compound & space group & case & method & remark & result & experimental value \\
\hline
MgO3Zn2 & No. 38 & - & DFT (LDA) & - & theoretical widest gap near the Fermi level 1.159 eV; theoretical gap between filled and empty levels 1.159 eV & MgO3Zn2 (alloy, P63mc): band gap = 3.99 eV (film, optical transmission) \\
silicon carbide & No. 38 & neutral vacant carbon site (next to 4 Si), 48-atom simulation cell & DFT-HSE06 & - & theoretical widest gap near the Fermi level 1.068 eV; theoretical gap between filled and empty levels 1.068 eV & undoped SiC (6H, P63mc): band gap = 3.02 eV \\
InAl3As4 & P-4m2 & neutral Al vacancy (site 1 of 3), 32-atom cell & DFT-HSE06 & - & theoretical widest gap near the Fermi level 0.325 eV; theoretical gap between filled and empty levels 0.000 eV & - \\
Mg3S4Se2Zn3 & No. 8 & antimony atom occupying a selenium lattice site (next to 2 Mg and 2 Zn), 1 out of 6 & GW (G0W0@r²SCAN) & - & theoretical widest gap near the Fermi level 1.480 eV; theoretical gap between filled and empty levels 1.480 eV & - \\
HfPt3S8 & No. 12 & - & DD-r²SCANH & - & theoretical widest gap near the Fermi level 1.401 eV; theoretical gap between filled and empty levels 1.401 eV & - \\
M-fergusonite lutetium niobate & - & dysprosium atom occupying a lutetium lattice site, dopant: Dy, 25% & DFT-r2SCAN & doubtful & theoretical widest gap near the Fermi level 1.417 eV & - \\
Al2Ga6P7Sb & No. 1 & indium atom occupying an aluminum lattice site (next to 2 P and 2 Sb), 1 out of 4 & WC & - & theoretical widest gap near the Fermi level 0.463 eV; theoretical gap between filled and empty levels 0.463 eV & - \\
O10Te2V2Zn & No. 2 & - & DFT-HSE06 & - & theoretical widest gap near the Fermi level 3.087 eV; theoretical gap between filled and empty levels 3.087 eV & - \\
K4Ta3BiO12 & Im-3m & - & HSE12s+SOC & - & theoretical widest gap near the Fermi level 2.626 eV; theoretical gap between filled and empty levels 2.626 eV & - \\
InAlSb2 & P-4m2 & neutral In vacancy, 32-atom cell & DFT-PBEsol & doubtful & theoretical widest gap near the Fermi level 0.369 eV & - \\
CN4Si2 & No. 41 & rhodium atom occupying a silicon lattice site, dopant: Rh, 12.5% & DFT-HSE06 & - & theoretical widest gap near the Fermi level 1.555 eV; theoretical gap between filled and empty levels 1.352 eV; net spin moment of the cell 1 μB; largest spin moment on one atom 0.408 μB & - \\
BaCu2GeS4 & P3121 & - & DFT-HSE06 & - & theoretical widest gap near the Fermi level 2.392 eV; theoretical gap between filled and empty levels 2.392 eV & band gap = 2.49 eV (UV-vis diffuse reflectance) \\